DFT results

With PBE, we obtain for SnSi<sub>2</sub>C<sub>3</sub> (space group Cm, No. 8) a hole mass (harmonic mean over directions) of 0.449 m_e, a shear modulus (Hill average) of 132.3 GPa and a Young's modulus (Hill average) of 317.1 GPa. Calculations on Hg<sub>3</sub>S<sub>2</sub>Se (space group P3m1, No. 156) with LDA yield an energy of formation of -0.3 eV/atom. Calculations on Ge<sub>2</sub>ZrTiO<sub>6</sub> (space group I4mm, No. 107) with PBE yield a hole mass (harmonic mean over directions) of 0.683 m_e. With rev-vdW-DF2, we obtain for Cu<sub>2</sub>Au (space group P-3m1, No. 164) a volume of 14 Å³/atom. Calculations on PdPbO<sub>2</sub> (space group Imma, No. 74) with AM05 yield a density of states within about 0.4 eV of the Fermi level of 0.099 states/eV per atom. With PBEsol, we obtain for CrGe<sub>2</sub>S<sub>3</sub> (space group Immm, No. 71) (uniaxial strain ∥ [001]: -2.4%) a net moment of 0.7 μB/atom. With PBE+D3, we obtain for InB5N4P2 (space group Cm) a density of states within about 0.4 eV of the Fermi level of 0.079 states/eV per atom. Calculations on Ni3Cu3Sb2 (space group Pmm2) with PET-OMat-S (machine-learned potential) (remark: without LO-TO splitting) yield a top optical phonon of 221 cm-1. Calculations on BiNbCl (space group R3m, No. 160) with PBE+D3(BJ) (remark: doubtful) yield a density of states within about 0.2 eV of the Fermi level of 0.504 states/eV per atom. With PW91, we obtain for an atomically thin sheet of GeSSe (uniaxial strain of +2.4% in the sheet plane, transverse to the shortest primitive vector, no Poisson relaxation) (remark: doubtful) an ionization energy of 5.8 eV. Calculations on Ru<sub>5</sub>Nb<sub>2</sub>Ti<sub>3</sub> (space group P2/m, No. 10) with SCAN yield a density of states within about 0.2 eV of the Fermi level of 0.627 states/eV per atom. With PBEsol, we obtain for Ta2GeSi3 (space group C2) a density of states within about 0.2 eV of the Fermi level of 0.329 states/eV per atom. Calculations on TiCa<sub>2</sub>SiO<sub>6</sub> (space group P4/mmm, No. 123) (uniaxial strain ∥ [110]: +1%) with PBEsol yield a volume of 10 Å³/atom. Experiment gives unstrained TiCa2SiO6 (Fm-3m) a volume of 10.17 Å³/atom (diffraction). Calculations on V2WMoS8 (space group P-6m2) (-2% uniaxial strain along [1-100]) with PBE+D3(BJ) yield a net moment of 0.1 μB/atom. With PET-OMat-S (machine-learned potential), we obtain for GaIn<sub>3</sub> (space group Cmmm, No. 65) a volume of 25 Å³/atom. Calculations on AlIn<sub>2</sub>AsSb<sub>2</sub> (space group Imm2, No. 44) with PET-OMAD-S (machine-learned potential) yield an energy of formation of -0.1 eV/atom.